Simulation summary

* wurtzstannite Cu2MnGeSe4, neutral Ge vacancy (VGe), 32-atom cell: HSE06 calculated widest gap in the density of states around EF 0.368 eV, calculated gap between the highest occupied and lowest unoccupied levels 0.000 eV, total spin moment ms of the cell 16 Bohr magnetons, maximum site-projected spin moment 4.403 Bohr magnetons [observed: undoped Cu2MnGeSe4 (Pmn21): band gap = 1.48 eV]
* Mn2Bi3, (0001) film, about 9 Å thick, with Cr for the outermost Mn: HSE03 net spin moment 1.51 μB per atom
* PtCu6Zn (P-6m2), Au substituting for Cu (site 1 of 2), 1 in 18: HISS DOS within ~0.4 eV of EF 0.243 states/eV per atom
* zirconium oxide (ZrO2) (Pbcn): SCAN reciprocal of the direction-averaged inverse hole effective mass 2.215 mₑ
* MnPt3O6 (Cmmm), neutral O vacancy (VO) (3-fold site), 30-atom cell: LDA (remark: not the ground state; doubtful: the moment doesn't fit the electron count, so bands are partly filled on this k-mesh) calculated gap between the highest occupied and lowest unoccupied levels 0.000 eV
* Zr4Sb2AsP (P-3m1), neutral As vacancy (VAs), 32-atom cell, from the pure elements: r²SCAN+SOC (remark: doubtful: it includes the strain energy of another functional's geometry) defect formation energy 4.57 eV
* HMgOF (Pmn21): r2SCAN lattice parameter a 3.047 Å, cell length b 4.997 Å, c-axis length 4.531 Å, calculated density 2.903 g/cm^3, ⟨dNN⟩ 1.445 Å, average bond length from Mg to its 6 closest atoms 2.054 Å [observed: HMgOF (phase not stated): density = 2.743 g/cm³ (X-ray density, X-ray cell volume)]
* PtNi3 (R-3m), (10-10) surface, 4.5 Å film: r²SCAN+rVV10 (remark: doubtful: it includes the strain energy of another functional's geometry) surface energy per unit area 2.43 J/m^2
* W3S4Te2 (Cm): LC-ωPBE calculated widest gap in the density of states around EF 5.155 eV, calculated gap between the highest occupied and lowest unoccupied levels 5.155 eV
* SrAuAg2 (R3m), Cd on the Ag site (CdAg) (10-fold site), 1 in 16: PET-OMat-S (machine-learned potential) ΔE_sub -0.09 eV
* Zr4AuAs (P4/mcc), Sc on the Zr site (ScZr), 1 in 16: r²SCAN+D3(BJ) ΔE_sub 0.03 eV
* filled skutterudite CaFe4Sb12, neutral Sb vacancy (VSb), 34-atom cell, from the pure elements: r2SCAN defect formation energy 2.10 eV
* PtCu2Al2 (P3m1), neutral Al vacancy (VAl) (8-fold site), 30-atom cell, from the pure elements: HSE06 (remark: doubtful: it includes the strain energy of another functional's geometry) defect formation energy 1.91 eV
* Hg5SSeTe3 (Cm), Bi on the Te site (BiTe) (site 3 of 3), 1 in 9: HSE06 (remark: doubtful: it includes the strain energy of another functional's geometry) ΔE_sub 1.43 eV
* K2Pt(110) slab (Fm-3m), 10.6 Å film: vdW-DF3-opt1 electron affinity (EA) 2.19 eV
* Sb2SeTe2 (P21/m), sheet, 2 layers: TASK electron affinity (EA) 3.95 eV
* Mn3FeSi4 (R3), Au on the Fe site (AuFe), 1 in 4: PBEsol+DMFT largest local d moment surviving at long times in the paramagnet 0.636 Bohr magnetons, instantaneous d-shell moment (maximum over sites) 1.947 Bohr magnetons
* In4Bi3SbO8 (R-3m): PBEsol formation enthalpy -1.24 eV per atom
* InGaSSe (R3m): GAM calculated widest gap in the density of states around EF 0.853 eV, calculated gap between the highest occupied and lowest unoccupied levels 0.853 eV
* cubic antiperovskite Ba3SnO, H on the O site (HO), 1 in 8: AM05 (remark: doubtful: it includes the strain energy of another functional's geometry) ΔE_sub 4.91 eV
* Fe2ZnAl (I-4m2): r²SCAN+rVV10 average volume per atom 12.6 Å³/atom
* NbRh (Pmma): SCAN+rVV10 DOS within ~0.4 eV of EF 0.835 states/eV per atom
* LiHfPtAl (F-43m), Ge on the Al site (GeAl), 1 in 8: r2SCAN ΔE_sub 1.61 eV
* Sr3Ag11 (C2/m), Y on the Sr site (YSr) (16-fold site), 1 in 6: HSE06 ΔE_sub 0.07 eV
* In2TiF6 (C2/m), Cl on the F site (ClF) (site 1 of 2), 1 in 18: HISS calculated widest gap in the density of states around EF 2.453 eV, calculated gap between the highest occupied and lowest unoccupied levels 2.453 eV
* PtNb2S4Se2 (C2/m): HSE06 DOS within ~0.4 eV of EF 0.114 states/eV per atom
* Ca4MgIn3 (R-3m), Ga on the In site (GaIn) (14-fold site), 1 in 12: vdW-DF-cx DOS within ~0.4 eV of EF 0.503 states/eV per atom
* cubic Laves phase YCo2, Zr on the Y site (ZrY), 1 in 8: PBEsol ΔE_sub -0.31 eV
* ZrTi3Nb3(010) slab (P21/m), 11.8 Å film: r2SCAN surface energy per unit area 1.99 J/m^2
* Sr2MgZn (R3m): SevenNet-0 (machine-learned potential) lowest optical-branch frequency at the BZ center (negative for an imaginary mode) 63.85 cm-1
* ZrSnO4(100) slab (I-4m2), 9.9 Å film: HSE06 ⟨dNN⟩ 2.008 Å, slab thickness between the outermost nuclei 8.499 Å, smallest interatomic separation 1.915 Å
* argutite (germanium oxide), Zn on the Ge site (ZnGe), 1 in 16: r2SCAN ΔE_sub 4.76 eV